First-principles data

compound & space group & case & theory & remark & result & lab value \\
\hline
GaZnAu₂Sr(100) surface & I-4m2 & d_slab = 12.9 Å & HSE & - & electronic DOS in a window of about ±0.2 eV centered on the Fermi energy 0.391 states/eV per atom & - \\
Sn₇Ti₁₀(10-11) surface & P-31m & d_slab = 8.7 Å & PET-OMAD-S (machine-learned potential) & - & surface energy γ 1.5 J/m^2 & - \\
L12 TiAl3 & Pm-3m & - & DFT-LDA & - & electronic DOS in a window of about ±0.4 eV centered on the Fermi energy 0.546 states/eV per atom & - \\
HgRbCsTe & F-43m & Sb_Te center, substitution level 1/8 & r²SCAN & - & unit cell dimension a 8.837 angstrom; average of the 8 shortest interatomic distances from the doping site 3.896 angstrom; relative change in volume per atom 0.464 % & - \\
Ta₂BP & P6₃/mmc & Pᵢ× center, 32-atom host supercell, chemical potentials taken from the elemental phases & GGA-PBEsol & - & formation enthalpy 3.1 eV & - \\
Sn₂HfSiO₈ & Immm & Liᵢ× center, 24-atom host supercell, chemical potentials taken from the elemental phases & SCAN & doubtful: it includes the strain energy of another functional's geometry & formation enthalpy 3.2 eV & - \\
Mo₃ZrS₇Te & P3m1 & - & r²SCAN+rVV10 & - & electronic DOS in a window of about ±0.4 eV centered on the Fermi energy 0.170 states/eV per atom & - \\
In5Se & Cm & (010) surface, 3.8 Å film & r²SCAN & doubtful: the cells may differ in a second way, such as a distortion that only some of them made, so their differences needn't come from the stated change & workfunction 4.2 eV & - \\
CuSiO3 & Pmma & Sn substituting for Si, 12.5% Sn & evGW0@r²SCAN & not the ground state & computed largest energy gap near the Fermi level 4.619 eV; computed energy gap between occupied and unoccupied states 4.619 eV & undoped CuSiO3 (dehydrated dioptase, R-3): band gap = 3.52 eV (powder, 300 K, UV-VIS reflectance) \\
Pd2CuSn & P4/mmm & neutral Cu vacancy, 32-atom cell, from the pure elements & r²SCAN & - & formation enthalpy 0.3 eV & - \\
Zn₃Mo(0001) surface & P6₃/mmc & d_slab = 4.4 Å & r²SCAN & doubtful & workfunction 4.4 eV & - \\
SnTiHf₂S₈ & C2/m & - & rVV10 & without LO-TO splitting & top zone-centre optical mode 332 1/cm & - \\
Y8As3Te4S & R-3m & neutral Te vacancy (site 1 of 2), 32-atom cell & r²SCAN & - & mean outward NN displacement Δr around the defect -0.034 angstrom; displacement d_max of the most displaced host atom 0.050 angstrom & - \\
Nb₆Pd₃S₁₆Br₂ & P1 & pair arrangement: intermediate & r²SCAN & doubtful: it includes the strain energy of another functional's geometry & energy of the pair relative to the two isolated defects -0.187 eV & - \\
Pb₄O₂SBr₂ & C2/m & freestanding sheet, 2 layers thick & vdW-DF-cx & - & hole eff. mass (directional harmonic avg.) 1.086 m_0 & - \\
CaSr₃F₈ & I4/mmm & Na_Ca center, substitution level 1/4 & r²SCAN & - & ΔE_sub 7.6 eV & - \\
Ga2Si2O7 & P21/c & - & r²SCAN & - & volume 11 Å^3/atom & - \\
VHfCr₂N₄(11-20) surface & R3m & d_slab = 7.6 Å & SOGGA & - & magnetic moment per atom 0.7 μB per atom & - \\
TiHf₃Se₈ & P-3m1 & - & rev-vdW-DF2 & - & volume 24 Å^3/atom & - \\
Y₆P₃TeSe₂ & P-1 & Cl_P center (site 2 of 2), substitution level 1/9 & SevenNet-0 (machine-learned potential) & - & ΔE_sub 0.5 eV & - \\
rhombohedral chromium(III) selenide & R-3 & Co_Cr center (site 2 of 3), dopant: Co, 25% & GGA-PBEsol & - & electronic DOS in a window of about ±0.4 eV centered on the Fermi energy 0.570 states/eV per atom; spin polarization near the Fermi level 41.13 %; total magnetization of the cell 9.027 μ_B; highest spin moment of any atom 2.777 μ_B & - \\
Cr3Ru & P4/mmm & (110) surface, 8.0 Å film & GGA-PBEsol & doubtful & surface energy γ 3.3 J/m^2 & - \\
Ni₅Rh₂Ir & I4/mmm & Rh_Ir× center, 32-atom host supercell, chemical potentials taken from the elemental phases & GGA-PBEsol & - & formation enthalpy 0.1 eV & - \\
Pd₁₄NbSc & P4/mmm & Li_Pd center (site 2 of 5), substitution level 1/28 & GGA-PBEsol & - & electronic DOS in a window of about ±0.4 eV centered on the Fermi energy 0.950 states/eV per atom & - \\
GaCaBa & P4/nmm & - & GGA-PBEsol & - & minimum optical phonon frequency ω_min at the Γ point (imaginary modes negative) 51.83 1/cm & - \\
PdMoTa₂(110) surface & P4/mmm & d_slab = 9.1 Å & r²SCAN & - & ⟨dNN⟩ 2.655 angstrom; height difference between the highest and lowest nuclei in the film 6.745 angstrom; minimum interatomic distance 2.623 angstrom & - \\
CuNiCoTi & - & (110) slab, ~8 Å thick & GGA-PBEsol & - & unit cell dimension a 4.199 angstrom; b-axis lattice constant 5.301 angstrom; ⟨dNN⟩ 2.381 angstrom; thickness excluding van der Waals radii 6.703 angstrom & - \\
PtRh₂Ir(11-20) surface & R-3m & d_slab = 5.4 Å & r²SCAN+SOC & - & workfunction 5.0 eV & - \\
MgRuCoSi & F-43m & - & GGA-PBEsol & - & ΔHf -0.4 eV atom⁻¹ & - \\
Nb₃TaP₄ & Cm & Zr_Ta center (site 2 of 2), substitution level 1/4 & SCAN+rVV10 & doubtful: it includes the strain energy of another functional's geometry & ΔE_sub -0.5 eV & - \\
CrTi₂HfC₄(010) surface & C2/m & d_slab = 6.1 Å & PBEsol+DMFT & - & highest long-lived on-site d-electron moment in the paramagnetic (PM) phase 0.472 μ_B; max. instantaneous d moment 1.992 μ_B; effective mass enhancement 1.210 & - \\
lithium hydrogen selenide & Ama2 & - & r²SCAN & - & volume 18 Å^3/atom & - \\